DFT results

We ran HSE on rhombohedral Pd8PtBa3 [R-3m] and found that its cell volume per atom is 20.4 Å^3/atom. When orthorhombic Cu2BeSiS4 [Amm2] is calculated with GGA-PBEsol, the cell volume per atom is 16.4 Å^3/atom. We ran HSE on TaN [P63/mmc] and found that its cell volume per atom is 10.5 Å^3/atom. In experiments on it, the volume is 9.89 Å³/atom (diffraction). When t-lanthanum vanadate is calculated with GGA-PBEsol, the cell volume per atom is 14.9 Å^3/atom. In the lab, LaVO4 (P21/c) shows a volume of 13.90 Å³/atom (293 K, diffraction). When trigonal InAlV4C2 [P-3m1] (superlattice with a 2 + 2 repeat) is calculated with BEEF-vdW, the cell volume per atom is 12.8 Å^3/atom. When perovskite barium tin oxide is calculated with r2SCAN+rVV10, the cell volume per atom is 14.0 Å^3/atom. Experiment gives BaSnO3 (Pm-3m) a volume of 13.87 Å³/atom (diffraction). We ran TM on Bi2VSbO8 [I-4] (1 + 1 superlattice) and found that its cell volume per atom is 13.2 Å^3/atom. When tetragonal Ru2ZrSi2 [I4/mmm] is calculated with PET-OMAD-S (machine-learned potential), the cell volume per atom is 15.3 Å^3/atom. We ran MS-PBEl on TaWAs2 [P21/c] (2 + 2 superlattice) and found that its cell volume per atom is 16.8 Å^3/atom. When trigonal ZrHfCN [P-3m1] (superlattice with a 4 + 4 repeat) is calculated with PET-OMat-S (machine-learned potential), the cell volume per atom is 12.4 Å^3/atom. We ran GGA-PBEsol on LiBC [P63/mmc] and found that its cell volume per atom is 7.5 Å^3/atom. When tetragonal SnGeSi6 [I-4] (superlattice with a 1 + 1 repeat) is calculated with HSE, the cell volume per atom is 21.9 Å^3/atom. When monoclinic Li2GeSe3 [Cc] is calculated with GGA-PBEsol, the cell volume per atom is 23.5 Å^3/atom. We ran MACE-MPA-0 (machine-learned potential) on cubic CuCo4Ta [F-43m] and found that its cell volume per atom is 12.1 Å^3/atom. When hübnerite (manganese(II) tungstate) is calculated with HSE (remark: not the ground state), the cell volume per atom is 11.6 Å^3/atom. As measured, MnWO4 (P2/c) has a volume of 11.58 Å³/atom (diffraction). We ran r²SCAN on KTaO3 [Pm-3m] and found that its cell volume per atom is 12.7 Å^3/atom. Experimentally, it has a volume of 12.69 Å³/atom (298 K, diffraction).